{"compound": "magnesia (MgO)", "space_group": "P42/mnm", "experiment": "MgO (Fm-3m): volume 9.35 Å³/atom (300 K, diffraction)", "method": "LDA", "volume [A^3/atom]": 12.0}
{"compound": "InNbS4", "space_group": "R-3m", "method": "GGA-PBEsol", "volume [A^3/atom]": 19.8}
{"compound": "InN", "space_group": "F-43m", "experiment": "InN (P63mc): volume 15.39 Å³/atom (diffraction)", "method": "MS2", "volume [A^3/atom]": 15.5}
{"compound": "ordered Ta0.4Nb0.6N", "space_group": "C2/m", "system": "pressure: 4 GPa", "method": "PET-OMat-S (machine-learned potential)", "volume [A^3/atom]": 10.8}
{"compound": "wurtzite cadmium(II) oxide", "experiment": "CdO (Fm-3m): volume 12.94 Å³/atom (diffraction)", "method": "WC", "volume [A^3/atom]": 16.1}
{"compound": "HfZrN2O", "space_group": "Cm", "system": "+3% equibiaxial strain in (010)", "method": "GGA-PBEsol", "volume [A^3/atom]": 12.3}
{"compound": "Ge2InSbTe5", "space_group": "P3m1", "system": "+1.6% uniaxial strain along [1-100]", "method": "rVV10", "volume [A^3/atom]": 31.7}
{"compound": "14H-carborundum", "system": "uniaxial strain ε = +1.6% along [11-20]", "experiment": "unstrained SiC (P3m1): volume 10.35 Å³/atom (diffraction)", "method": "Tersoff (force field)", "volume [A^3/atom]": 10.2}